Computed values

When L12 Mn3Ge in Pm-3m (-2.4% uniaxial strain along [001]) is calculated with DFT (PBEsol), the DOS within ~0.2 eV of E_F is 1.106 states/eV per atom, the mean magnitude of the group velocity on the Fermi surface is 1.910 10⁵ m/s, the spin polarisation near the Fermi level is 60.37 %, the largest atomic spin magnetic moment is 1.694 μB, the ΔE vs. the undeformed cell is 1.168 meV per atom and the uniaxial normal stress (compression negative) is -1.310 GPa. When unstrained Mn3Ge (Pm-3m) is measured, the ordered moment is 0.87 μB (powder, for Mn, saturation magnetisation per Mn).